## alpha-Ga2O3 in R-3c
DFT-LDA results
density: 6.574 g/cm³
mean distance to the nearest neighbour: 1.916 Å
lattice constant a: 4.961 Å
lattice constant c: 13.33 Å
mean distance from the Ga site to its 6 nearest neighbours: 1.987 Å
experiment: density = 6.44 g/cm³ (corundum, calculated from unit cell), a = 4.979, c = 13.429 Å (α (corundum type), 297 K, X-ray diffraction)

## Ni$_3$Cu$_3$Sn$_2$ in Pm, external pressure of 9 GPa
DFT (PBE) results
longest distance from Ni to its first shell of neighbours: 2.805 Å
change in volume: -5.568 %

## ilmenite-type ZnTiO$_3$ in R$\bar{3}$
DFT-LDA results
remark: doubtful: it includes the strain energy of another functional's geometry
energy relative to the C2/m structure: -123.8 meV/atom

## MnCoAs in Pmm2
DFT (PBEsol) results
formation energy: -0.19 eV per atom

## Al$_2$NP in R3m, +1% uniaxial deformation along [1$\bar{1}$00]
PET-MAD-S 1.6 (machine-learned potential) results
energy relative to the unstrained cell: 0.785 meV/atom
uniaxial stress, positive in tension: 1.670 GPa

## ordered Cd$_{0.5}$Hg$_{0.5}$S$_{0.5}$Te$_{0.5}$ in P3m1, +1% uniaxial deformation along [0001]
Stillinger-Weber (force field) results
volume: 29.2 Å³ per atom

## ordered Ga$_{0.5}$Al$_{0.5}$P in R3m, external pressure of 3 GPa
revPBE+D3(BJ) results
remark: doubtful: the k-points may have missed a band edge, or a crossing of bands
mean electron effective mass: 0.38 electron masses

## Si$_2$CGe in P3m1, +0.8% uniaxial deformation along [11$\bar{2}$0]
DFT-LDA results
density of states within about 0.2 eV of the Fermi level: 0.181 states/eV per atom

## SiTa in I$\bar{4}$m2
r2SCAN meta-GGA results
formation energy: 0.17 eV per atom

## layered hexagonal AlN in P6$_3$/mmc
GW (G₀W₀@PBE) results
calculated smallest direct gap: 4.741 eV
experiment: AlN (F-43m): smallest direct gap = 5.93 eV (film, spectroscopic ellipsometry)

## ordered CdTe$_{0.25}$Se$_{0.25}$S$_{0.5}$ in Cm
SevenNet-l3i5 (machine-learned potential) results
shear modulus (Hill average): 13.67 GPa
Young's modulus (Hill average): 37.33 GPa
Poisson's ratio (Hill average): 0.365
longitudinal speed of sound in a polycrystal: 3.564 km/s
transverse speed of sound in a polycrystal: 1.642 km/s
elastic Debye temperature: 178.3 K

## Ga$_5$Al$_2$NAs$_6$ in Cm
GFN1-xTB (tight binding) results
remark: doubtful
elastic Debye temperature: 277.1 K

## Co$_3$Au$_3$PdZn in P4mm, lattice parameters set to Co$_3$Pt$_3$PdZn values
DFT (PBEsol) results
net magnetic moment: 0.66 μB per atom

## La$_2$Ag$_3$Au$_3$Al$_4$ in Amm2
MACE-MPA-0 (machine-learned potential) results
remark: without LO-TO splitting
highest zone-center phonon frequency: 319 cm⁻¹

## Ca$_2$MoFeSi$_2$ in P$\bar{4}$m2
r2SCAN+rVV10 results
net magnetic moment: 0.37 μB per atom

## PbSnMoO$_6$ in P312
r2SCAN meta-GGA results
hole mass (harmonic mean over directions): 0.654 m_e